Calculated properties

## Ta3SiN [No. 63]
DFT (r2SCAN) results
reflectance at 450 nm: 52 %
reflectance at 550 nm: 51 %
reflectance at 633 nm: 56 %
reflectance at 650 nm: 57 %

## Zn8Rh2Ni [No. 71]
DFT (r2SCAN) results
electron occupation of the 3d subshell per nickel atom: 9.1
band center ε_3d − EF of occupied Ni states: -1.83 eV
electron occupation of the 4d subshell per rhodium atom: 8.9
band center ε_4d − EF of occupied Rh states: -2.38 eV
electron occupation of the 3d subshell per zinc atom: 10
band center ε_3d − EF of occupied Zn states: -7.51 eV

## CoSbS [Pbca]
GW (G0W0 from r²SCAN) results
theoretical energy band gap: 0.87 eV
expt.: band gap = 0.62 eV (single crystal, 10 K, absorption edge in optical conductivity)

## MoNi2Au [P4/mmm]
DFT (r2SCAN) results
absolute value of the nuclear quadrupole coupling constant of nickel: 1.43 MHz
highest-frequency Ni NQR line: 0.717 MHz

## NiYP2 [No. 129]
DFT (r2SCAN) results
interband contribution to ε2 at 3 eV: 9.7
interband contribution to ε2 at 5 eV: 7.5

## Mo3CaBa4O12 [No. 71]
r²SCAN+U results
distance between the nearest molybdenum and oxygen atoms: 1.87 angstrom
distance between the nearest calcium and oxygen atoms: 2.20 angstrom
distance between the nearest barium and oxygen atoms: 2.92 angstrom

## C16H12Br2N2 [No. 9]
r²SCAN+rVV10 results
electron occupation of the 2p subshell per carbon atom: 2.7
DOS-weighted average of E − E_VBM over occupied C 2p states: -5.56 eV
electron occupation of the 1s subshell per hydrogen atom: 0.6
DOS-weighted average of E − E_VBM over occupied H 1s states: -6.33 eV
electron occupation of the 2p subshell per nitrogen atom: 3.5
DOS-weighted average of E − E_VBM over occupied N 2p states: -4.86 eV

## Bi2Sr3Se6 [No. 166]
r²SCAN+rVV10 results
B/G ratio: 1.62
speed of sound (longitudinal): 3.50 km s⁻¹
speed of sound (transverse waves): 2.03 km s⁻¹
average acoustic velocity: 2.26 km s⁻¹
T_Debye: 217 K
minimum lattice thermal conductivity κ_min: 0.44 W/mK

## Ga2Pt8Si [No. 12]
DFT (r2SCAN) results
cell volume per atom: 15.3 Å^3/atom

## Sc3PdO6 [No. 148]
hybrid DFT (HSE06) results
theoretical minimum direct energy gap: 2.49 eV

## Pd4Ca2Ge3Sb [No. 115]
DFT (r2SCAN) results
real relative permittivity (n² − k²) at 633 nm: -9.8
dielectric loss factor ε″ at 633 nm wavelength: 11

## SnPd5Ca2 [No. 107]
DFT (r2SCAN) results
density of states at the Fermi energy including spin-orbit interaction: 0.25 per eV per atom